| Compound | Space group | System | Theory | Remark | Result | experiment |
|---|---|---|---|---|---|---|
| N$_4$Th$_3$Y | #221 | - | DFT (LDA) | - | cell volume per atom 16 Å³ per atom | - |
| Sb2SeTe2 | R3m | - | PBE+D3(BJ) | - | length of lattice vector a 4.185 Å; lattice parameter c 29.04 Å; mass density 6.533 g/cm3; mean NN distance 2.948 Å; average interlayer spacing 9.678 Å | - |
| ordered AgTa$_{0.5}$Nb$_{0.5}$O$_3$ | #5 | - | SevenNet-0 (machine-learned potential) | - | formation enthalpy -1.9 eV atom⁻¹ | - |
| orthorhombic GeS | - | atomically thin sheet, 1L nanosheet | rVV10 | - | E$_{vac}$ − E$_{VBM}$ 5.1 eV | GeS (orthorhombic (GeS-type, Pnma)): ionisation energy 5.7 eV (photoemission) |
| AgAl$_2$Ni | #166 | - | MACE-MPA-0 (machine-learned potential) | without LO-TO splitting | highest phonon wavenumber at q = 0 (without LO–TO splitting) 270 1/cm | - |
| AgAuNi$_4$Sn$_4$ | #6 | As substituting for Sn (site 2 of 4), As doping level: 12.5% | DFT (LDA) | - | length of lattice vector a 5.280 Å; unit cell dimension b 4.161 Å; lattice parameter c 7.228 Å; avg. dopant–NN distance (6 neighbors) 2.372 Å; volume change per atom -1.616 % | - |
| ordered In$_{0.5}$Ga$_{0.5}$Se | #8 | atomically thin sheet, layer count 2 | r2SCAN+rVV10 | - | electron affinity 4.3 eV | - |
| clinocervantite (O$_2$Sb) | - | - | DFT-r2SCAN | - | formation enthalpy -1.6 eV atom⁻¹ | Sb2O4 (phase not stated): formation enthalpy -907.5 kJ/mol (298 K) |
| ordered W$_{0.5}$Mo$_{0.5}$Si$_2$ | - | (100)-cut slab, t$_{film}$ ≈ 8 Å, surface ∥ parent {001}_tet, Al replacing the outermost Si | DFT-PBEsol | - | electron work function 3.4 eV | - |
| Mo3NbV2S12 | - | sheet | DFT-r2SCAN | - | mixing enthalpy ΔH$_{mix}$ with respect to MoVS$_4$ and MoNbS$_4$ in the same 2D structure 2.247 meV atom⁻¹ | - |
| Ni$_5$Pd (100) surface | #12 | 12.4 Å thick | DFT-PBE | - | electron work function 5.0 eV | - |
| ordered WSe$_{1.5}$S$_{0.5}$ | #8 | - | PBE+D3(BJ) | - | length of lattice vector a 25.93 Å; unit cell dimension b 3.248 Å; lattice parameter c 5.622 Å; mass density 9.142 g/cm3; mean NN distance 2.471 Å; lattice parameter β (conventional cell) 102.4 degrees | - |